NiGaSi₂O₆ (No. 146), ordered R3 structure with 23% unlike-atom pairs
functional: vdW-DF2
calculated energy band gap: 0.0 eV

WHf₂S₄Se₂ (No. 156)
functional: HSE06+D3(BJ)
calculated energy band gap: 0.0 eV

CdBe₃S₃Te (No. 160)
functional: DFT-PBEsol
calculated energy band gap: 1.3 eV

Sc₃Ni (No. 63), biaxial ε∥ = -3%, (001) plane
functional: DFT-PBEsol
calculated energy band gap: 0.0 eV

Y3Sc3Al2N8 (R3m), +1.5% uniaxial strain along [1-100], other dimensions held
functional: DFT-PBEsol
remark: doubtful: the gap is so narrow that the bands may be crossed or inverted
calculated energy band gap: 0.1 eV

HgMg₂Te₃ (No. 44)
functional: MN15
calculated energy band gap: 2.9 eV

Pb₄SnS₄Te (No. 107), +0.5% [100] uniaxial strain
functional: MS0
calculated energy band gap: 0.6 eV

Nb5Te2 (I4/mmm)
functional: HSE06+D3(BJ)
calculated energy band gap: 0.0 eV

FeMnO₃ (No. 11), external pressure of 4 GPa
functional: DFT-HSE06
calculated energy band gap: 0.5 eV

InN (F-43m)
functional: optB86b-vdW
calculated energy band gap: 0.0 eV
experiment: band gap = 0.61 eV (zincblende, direct)

MoNi4 (I4/m), -2% biaxial strain in the (110) plane
functional: mBEEF
calculated energy band gap: 0.0 eV
experiment: unstrained MoNi4 (I4/m): band gap = 0 eV (metallic, no gap)

RuPd₃Ge₄ (No. 6), biaxial ε∥ = +2%, (001) plane
functional: DFT-r2SCAN
calculated energy band gap: 0.0 eV